Simulation summary

In the lab, CdS (F-43m) shows a highest zone-centre phonon of 246 cm⁻¹ (film, 4.1 nm, 100 K, in situ resonant Raman). When wurtzite cadmium sulfide (-1% uniaxial deformation along [0001]) is calculated with DFT-PBEsol (remark: without LO-TO splitting), the maximum zone-center phonon frequency (no LO-TO splitting) is 297 cm^-1.
We ran DSH+SOC on Rb4PdPtSe4 (C2/m) and found that its calculated bandgap energy is 2.44 eV.
When Ag1 Cu1 S6 Sc2 Sn2 (Cm, no. 8) (+2% uniaxial deformation along [100]) is calculated with DFT-r2SCAN, the a-axis length is 13.79 Å, the b-axis lattice constant is 3.772 Å, the c is 10.14 Å, the theoretical density is 4.356 g/cm³, the mean nearest-neighbor separation is 2.438 Å and the distance from copper to the closest atom in its first coordination shell is 2.269 Å.
We ran HSEsol on Ti3MoS2Se6 (Pmm2) and found that its calculated bandgap energy is 0.00 eV.
When Ge2 P3 Sb1 Zn2 (C2, no. 5) (-3.6% uniaxial deformation along [010]) is calculated with DFT-r2SCAN, the lowest optical phonon frequency at Γ (imaginary shown as negative) is 81.68 cm^-1.
When Ba2 O6 Sn1 Zr1 (P4/mmm, no. 123) is calculated with DFT-r2SCAN (remark: doubtful), the orientationally averaged effective hole mass (harmonic average) is 1.410 m0.
We ran DFT-PBEsol on Au1 Cl1 Rb2 (Fm-3m, no. 225) (remark: without LO-TO splitting) and found that its maximum zone-center phonon frequency (no LO-TO splitting) is 85 cm^-1.
We ran HSEsol on Lu2 Se4 Sr1 (Fd-3m, no. 227) and found that its calculated bandgap energy is 3.21 eV.
When BaSrRu4P4 (Cmmm) is calculated with DFT-r2SCAN, the theoretical density is 6.494 g/cm³, the mean nearest-neighbor separation is 2.526 Å, the a-axis length is 5.706 Å, the b-axis lattice constant is 11.83 Å, the c is 5.705 Å and the mean interatomic distance between barium and its 22 nearest neighbouring atoms is 3.640 Å.
When Al3 B1 P4 (Amm2, no. 38) is calculated with DFT-HSE06, the theoretical density is 2.463 g/cm³, the mean nearest-neighbor separation is 2.182 Å, the a-axis length is 3.688 Å, the b-axis lattice constant is 7.438 Å, the c is 10.60 Å and the mean distance between the aluminum site and the 4 closest atoms is 2.339 Å.
When Bi1 Ca1 O6 Sb1 Sr1 (R3, no. 146) is calculated with r²SCAN+D4 (remark: doubtful: the cell and its end members may not have kept one structure), the ΔH_mix relative to Ca2BiSbO6 (R3) and Sr2BiSbO6 (R3) is 11.62 meV/atom.
When Sc2SnSe4 (C2/m) is calculated with DFT-HSE06, the calculated minimum direct energy gap is 1.489 eV.